KLuSn2O6 (Amm2) by SCAN => computed band gap E$_{g}$ 1.54 eV
GeO$_{8}$Zr$_{3}$ (Pmmm, #47) by r²SCAN+rVV10 (remark: doubtful: it includes the strain energy of another functional's geometry) => formation enthalpy -3.24 eV per atom
Li4CdGeO4 (C2/m) by MACE-MPA-0 (machine-learned potential) (remark: without LO-TO splitting) => maximum zone-center phonon frequency (no LO-TO splitting) 627 cm⁻¹
wurtzite SnC (P63mc) by WC => computed direct gap E$_{g}$,dir 0.743 eV
Al$_{2}$N$_{7}$Sc$_{5}$ (C2/m, #12) by DFT (PBEsol) => ⟨d$_{NN}$⟩ (Al site, 6-fold coordination) 2.127 Å
Ba$_{3}$O$_{9}$RuSn$_{2}$ (P$\bar{3}$m1, #164) by DFT (PBE) => maximum spin magnetic moment on a single atom 1.357 μB
MoSi$_{6}$W$_{2}$ (C222, #21), -1.5% strain applied along the [001] axis by DFT (PBE) (remark: doubtful: it includes the strain energy of another functional's geometry) => strain energy per atom 5.831 meV atom⁻¹
HfSe$_{8}$Ti$_{2}$V (P2/m, #10) by r²SCAN+rVV10 (remark: doubtful: the average over energy may be far from the value at the Fermi level itself, and can even change the other way) => density of states within about 0.4 eV of the Fermi energy 0.287 states/eV per atom
GeO$_{6}$Sn$_{2}$Zn$_{3}$ (Pmm2, #25), at 6 gigapascals by vdW-DF => computed band gap E$_{g}$ 0.00 eV
Co$_{3}$NiSi$_{4}$ (R3, #146), at 1.5 gigapascals by CHGNet 0.3.0 (machine-learned potential) => mean atomic volume 10.9 Å³/atom
beta-molybdenum digermanide (I4/mmm, #139), sheared by +1.2% between the [100] and [001] axes by r2SCAN meta-GGA => average nearest-neighbor distance 2.663 Å, smallest first-neighbour distance of molybdenum 2.687 Å, longest center-to-vertex distance in the Mo coordination polyhedron 2.772 Å
LaTe$_{4}$V (P2/m, #10) by DFT-LDA => net spin moment 0.23 μ_B/atom
Cd$_{4}$O$_{5}$Zn (R$\bar{3}$m, #166) by DFT (PBE) (remark: doubtful: it includes the strain energy of another functional's geometry) => formation enthalpy -1.03 eV per atom
CCr$_{4}$Tb$_{6}$Zr$_{3}$ (P6$_{3}$/mmc, #194) by DFT (PBE) => cell parameter a 9.005 Å, unit-cell parameter c 8.884 Å
Al$_{2}$Ni (I4/mmm, #139), (001) in-plane biaxial strain of +1%, no out-of-plane cell relaxation by DFT (PBEsol) (remark: without LO-TO splitting) => maximum zone-center phonon frequency (no LO-TO splitting) 445 cm⁻¹
Ge$_{2}$Ni$_{2}$Ru$_{3}$Si$_{3}$ (Cmmm, #65) by PET-OMat-S (machine-learned potential) (remark: doubtful: it includes the strain energy of another functional's geometry) => formation enthalpy -0.36 eV per atom
BrKO$_{3}$ (R3m, #160), -2% biaxial strain parallel to (0001) by PBE+D3 => mean atomic volume 17.3 Å³/atom; vs experiment: unstrained BrKO3 (R3m): volume = 16.95 Å³/atom (diffraction)
Y6ScAlN8 (C2/m) by PET-MAD-S 1.6+D3(BJ) (machine-learned potential) => arithmetic mean of the Voigt and Reuss shear moduli 109.1 GPa, E$_{VRH}$ 267.9 GPa, Voigt-Reuss-Hill Poisson ratio ν$_{VRH}$ 0.227, polycrystalline longitudinal elastic wave velocity v$_{l}$ 7.451 km/s, polycrystalline transverse sound velocity 4.426 km/s, Debye temperature Θ$_{D}$ from the average sound velocity 614.8 K
copper dioxide (Cmcm, #63), at 5 gigapascals by r²SCAN+D3(BJ) => cell parameter a 2.850 Å, unit cell dimension b 9.418 Å, unit-cell parameter c 3.931 Å, calculated density 6.015 g/cm3, average nearest-neighbor distance 1.904 Å, smallest first-neighbour distance of copper 1.896 Å
MgCu4Sn (F-43m), +2% uniaxial strain along [110], other dimensions held by r2SCAN meta-GGA => average nearest-neighbor distance 2.609 Å, smallest first-neighbour distance of tin 2.895 Å, longest center-to-vertex distance in the Sn coordination polyhedron 3.060 Å
CoZn (Pm$\bar{3}$m, #221) by DFT-LDA (remark: without LO-TO splitting) => maximum zone-center phonon frequency (no LO-TO splitting) 283 cm⁻¹
Ir$_{2}$Si (P6$_{3}$/mmc, #194) by DFT (PBEsol) (remark: doubtful: it includes the strain energy of another functional's geometry) => formation enthalpy -0.32 eV per atom
LiMg (P$\bar{6}$m2, #187), -1.5% biaxial strain parallel to (10$\bar{1}$0) by MEAM (force field) => lowest optical-branch frequency at the BZ center (negative for an imaginary mode) 87.11 cm⁻¹
MoS$_{4}$Ta, ultrathin sheet, lattice parameters set to TaMoSe$_{4}$ values by DFT (PBEsol) => WF 6.11 eV